DFT results

1. gallium nitride (GaN) (space group P6₃/mmc, No. 194), at 10 GPa: HSE06@PBE computed band gap 3.08 eV [experiment: GaN (wurtzite, P63mc) at ambient pressure: band gap 3.44 eV (300 K)]
2. double perovskite Ba₂ZnMoO₆, at 12 GPa: DFT-PBE lattice constant a 7.995 Å, density 6.915 g/cm³, mean distance to the nearest neighbour 2.115 Å, shortest distance from Mo to its first shell of neighbours 1.916 Å, longest distance from Mo to its first shell of neighbours 1.916 Å, change in volume -7.646 % [experiment: Ba2ZnMoO6 (Fm-3m) at ambient pressure: a = 8.103 Å]
3. PrFe₂Ge₂ (space group I4/mmm, No. 139), +2.25% shear strain between [100] and [001]: DFT-PBEsol mean distance to the nearest neighbour 2.467 Å, shortest distance from Fe to its first shell of neighbours 2.305 Å, longest distance from Fe to its first shell of neighbours 2.319 Å
4. Cu₂InScO₄ (space group P-3m1, No. 164), on the lattice of Cu2InAlO4: PW91 computed band gap 0.79 eV
5. Al3PAs2 (space group Imm2), +1% uniaxial strain along [010]: PBEsol+SOC electron effective mass 0.32 m_e
6. LiCr₃O₈ (space group Pnnm, No. 58), +2% uniaxial strain along [001]: DFT-r2SCAN (remark: not the ground state) volume 11.6 Å³/atom
7. Ti₂CuNiAl₈ (space group P4/mmm, No. 123): SevenNet-l3i5 (machine-learned potential) elastic constant C44 51.85 GPa
8. Ni₂CuSn (space group F-43m, No. 216), at 8 GPa: PET-OMat-S (machine-learned potential) volume 12.8 Å³/atom [experiment: Ni2CuSn (Fm-3m) at ambient pressure: volume 13.05 Å³/atom (diffraction)]